compound  space group  case  experiment  method  remark  result
Mo$_{2}$Ba$_{3}$O$_{9}$  R$\bar{3}$c, No. 167  neutral Mo vacancy  -  DFT-r2SCAN  -  change of the net moment by a vacancy 0.00 μB
Bi3AsTe6  Cm  -  -  r²SCAN+D4  -  formation energy -0.18 eV/atom
Sn$_{2}$TiO$_{4}$  P4$_{2}$/mbc, No. 135  -  band gap = 1.5 eV (powder, surface photovoltage spectroscopy)  G0W0 with the Wannier-Mott model (from r²SCAN)  with the binding by the Wannier-Mott model  calculated optical gap by G0W0 and the Bethe-Salpeter equation 2.28 eV; energy of the lowest direct exciton by G0W0 and the Bethe-Salpeter equation 2.31 eV
Zr$_{2}$C  Pn$\bar{3}$m, No. 224  NSP calculation  -  DFT-r2SCAN  -  calculated band gap 0.00 eV
VPd3  Pm-3m  (211) surface  -  DFT-r2SCAN  -  surface energy 1.83 J/m2
HfCaN$_{2}$  R$\bar{3}$m, No. 166  -  -  DFT-r2SCAN  -  energy of the cheapest swap of two unlike atoms 1.42 eV
LiPd2Tl  I4/mmm  -  -  DFT-r2SCAN  -  formation energy -0.41 eV/atom
Ga$_{2}$BaI$_{6}$  P4$_{2}$/m, No. 84  -  -  r²SCAN+rVV10  -  shear modulus 3 GPa; Young's modulus 8 GPa
Zr4CoBi2  I4/mcm  -  -  DFT-r2SCAN  -  net magnetic moment 0.00 μB/atom
VZnBaF$_{7}$  P2$_{1}$/c, No. 14  -  -  r²SCAN+rVV10  -  formation energy -3.42 eV/atom
ordered CaHf$_{0.125}$Ti$_{0.875}$O$_{3}$  I4/m, No. 87  -  -  DFT-HSE06  -  net magnetic moment 0.00 μB/atom
NbAgO$_{3}$  Cmcm, No. 63  -  -  DFT-r2SCAN  -  net magnetic moment 0.00 μB/atom
FeGe$_{15}$Te$_{8}$Se$_{8}$  P1, No. 1  -  -  DFT-r2SCAN  -  shear modulus 20 GPa; Young's modulus 48 GPa
Rb$_{3}$Br$_{2}$Cl  P$\bar{3}$m1, No. 164  -  -  DFT-HSE06  -  calculated least direct gap 5.85 eV
InSiTe$_{3}$  P$\bar{3}$1m, No. 162  -  -  rev-vdW-DF2  -  volume 31.2 Å³/atom
Hf$_{2}$RbN$_{3}$  I4/mmm, No. 139  neutral N vacancy  -  DFT-r2SCAN  -  change of the net moment by a vacancy 0.00 μB